| compound | space group | system | method | remark | result | observed |
|---|---|---|---|---|---|---|
| GaN$_{5}$Sc$_{3}$Y | Cm, No. 8 | - | DFT-PBEsol | - | hole mass (harmonic mean over directions) 0.504 m_e | - |
| gamma-N$_{4}$Si$_{3}$ | Fd-3m, No. 227 | biaxial ε$_{∥}$ = +1%, (001) plane | DFT-PBE | without LO-TO splitting | highest zone-center phonon frequency 919 cm-1 | unstrained N4Si3 (P63/m): highest zone-centre phonon 1047 cm⁻¹ (Raman) |